Formula & Symmetry & System & measured & Functional & Remark & Calculated band gap [eV] \\
\hline
perovskite BaZrS3 & Pnma & (001) surface, 10.5 Å film & bulk BaZrS3 (Pnma): band gap 1.88 eV (powder, diffuse reflectance) & hybrid DFT (HSE06) & doubtful: a label or description may not fit the structure that was computed & 1.84 \\
graphite (carbon) & P6₃/mmc, no. 194 & - & band gap 0.0 eV (graphite, 0 K) & optB88-vdW & - & 0.00 \\
GaAlWO₆ & P4̄2₁m, no. 113 & - & - & PBE0@PBE & - & 3.88 \\
manganese sulfide & Fm3̄m, no. 225 & - & - & hybrid DFT (HSE06) & not the ground state & 0.00 \\